Compound & Space group & System & Functional & Remark & Result & experiment \\
\hline
wurtz-stannite Li$_2$CdGeO$_4$ & - & - & DFT (r2SCAN) & without LO-TO splitting & maximum zone-center phonon frequency (no LO-TO splitting) 773 cm-1 & - \\
ZrGa3 & I4/mmm & - & DFT (r2SCAN) & - & total magnetic moment per atom 0.00 μB per atom & - \\
NaAlSi3O8 & C2 & - & DFT (r2SCAN) & - & mean atomic volume 14.3 Å³/atom & NaAlSi3O8 (P-1): volume = 12.69 Å³/atom (13 K, diffraction) \\
triclinic Hg$_2$MoO$_4$·H$_2$O & #1 & - & DFT (r2SCAN) & - & crystal density 5.58 g/cc; formation energy with respect to competing phases 37 meV/atom; energy of cohesion 3.78 eV per atom & - \\
orthorhombic Rb$_2$BiH & #63 & - & DFT (r2SCAN) & - & total magnetic moment per atom 0.00 μB per atom & - \\
Hf3Tc3ZnGe2 & P-62m & - & DFT (r2SCAN) & - & total magnetic moment per atom 0.00 μB per atom & - \\
monoclinic YTiO$_3$F & #12 & - & DFT (r2SCAN) & - & formation energy -3.75 eV per atom & - \\
orthorhombic LiMg$_2$In$_3$ & #51 & wavelength: 250, thickness: 10 & PBEsol, from the optical spectrum & - & plasma frequency of the Drude term 6.75 eV & - \\
trigonal Lu$_2$NCl$_2$ & #164 & - & r²SCAN+rVV10 & - & calculated band gap E$_g$ 0.00 eV & - \\
cubic TiMo & #227 & - & DFT (r2SCAN) & - & crystal density 7.45 g/cc; formation energy with respect to competing phases 59 meV/atom; energy of cohesion 5.22 eV per atom; DOS(E$_F$) 1.29 per eV per atom & - \\
Mg4V3O10(AsO4) & Cm & - & DFT (r2SCAN) & - & ion-clamped dielectric constant 3.72; frequency of the lowest-lying optical mode 84 cm-1; max. Gamma-point phonon frequency (incl. LO/TO splitting) 1052 cm-1; 1/ε$_∞$ − 1/ε_0 0.218 & - \\
tetragonal magnesium germanium nitride & #122 & - & DFT (r2SCAN) & - & electron band mass 0.26 m_e & - \\
TiP-type hafnium monophosphide & - & - & DFT (r2SCAN) & - & crystal density 9.68 g/cc; formation energy with respect to competing phases -151 meV/atom; energy of cohesion 6.31 eV per atom; DOS(E$_F$) 0.27 per eV per atom & density = 9.78 g/cm³ (hexagonal, theoretical density) \\
monoclinic K$_2$In$_2$Al$_3$F$_{13}$ & #10 & - & hybrid DFT (HSE06) & - & calculated band gap E$_g$ 4.35 eV & - \\
tetragonal ThSbN & #129 & - & r²SCAN+rVV10, for its lowest face & - & specific surface energy 0.86 J/m^2; WF 3.80 eV & - \\
NbN & P-62m & - & DFT (r2SCAN) & - & mean atomic volume 11.5 Å³/atom & NbN (Fm-3m): volume = 10.52 Å³/atom (diffraction) \\